TiMoC [#160] by PBE => average DOS within approximately ±0.2 eV of the Fermi level 0.723 states/eV per atom, average vF 2.627 10⁵ m/s
fcc Au, at 2 GPa by PBEsol => average DOS within approximately ±0.2 eV of the Fermi level 0.282 states/eV per atom, average vF 13.39 10⁵ m/s, free-carrier plasma energy averaged over all directions 8.989 eV, mean ρ0 × λ over crystal directions 8.289 10⁻¹⁶ Ω m²; vs measured: Au (Fm-3m) at ambient pressure: plasma energy = 9.02 eV (Drude fit to measurements, epsilon infinity taken as 1)
HfZrTiN3 [I4mm] by PET-OMAD-S (machine-learned potential) => bulk modulus K 249 GPa
B2 ScAg by LDA => volume per atom 18.6 A^3/atom; vs measured: volume = 19.86 Å³/atom (diffraction)
α-Zr2N2S by PBEsol => unit-cell parameter a 3.593 Å, c-axis lattice parameter 6.371 Å, mass density 5.654 g/cm^3, average distance from each atom to its closest neighbor 2.257 Å, shortest N nearest-neighbour distance 2.122 Å, longest N bond length in the first coordination shell 2.168 Å; vs measured: a = 3.605, c = 6.412 Å (diffraction)
Y2LuB6 [#166] by PBE => speed of sound (shear waves, polycrystal) 4.937 km s⁻¹, Debye temperature from elastic wave velocities 709.0 K
ZnSe [Cmc21] by PET-OMAD-S (machine-learned potential) => modulus of rigidity (Hill average) 29.02 GPa, E_Hill 75.66 GPa, Poisson's ratio νH in the Hill approximation 0.303, polycrystalline longitudinal elastic wave velocity vl 4.382 km s⁻¹, speed of sound (shear waves, polycrystal) 2.328 km s⁻¹, Debye temperature from elastic wave velocities 274.8 K; vs measured: ZnSe (F-43m): shear modulus = 29.1 GPa, Young's modulus = 69 GPa, longitudinal speed of sound = 4.58 km/s, transverse speed of sound = 2.46 km/s, Debye temperature = 271 K (calorimetric, extrapolated to 0 K); ZnSe (zinc blende, F-43m): Poisson's ratio = 0.28
cubic Sr2Si [Fm-3m] by PBEsol => lowest ω_opt(Γ) (< 0 if imaginary) 119.9 cm⁻¹, average κL at 300 K 5.471 W/m-K, orientation-averaged phonon thermal conductivity at 300 K for isotopically pure material 5.504 W/m-K
cubic GaAs, at 3 GPa by GW (G0W0@PBE) => calculated min. direct gap 1.563 eV; vs measured: GaAs (zincblende, F-43m) at ambient pressure: band gap = 1.42 eV (298 K)
MgZn2Te3 [P3m1] by LDA => calculated min. direct gap 1.366 eV
GaSbBP3 [#156], on the lattice of GaAlBP3 by LAK => average DOS within approximately ±0.2 eV of the Fermi level 0.428 states/eV per atom
Ta [Im-3m], -1% biaxial strain in the (001) plane by CHGNet 0.3.0 (machine-learned potential) => E_strained − E_unstrained 1.284 meV atom⁻¹, direction-averaged in-plane stress σip (positive for tension) -1.142 GPa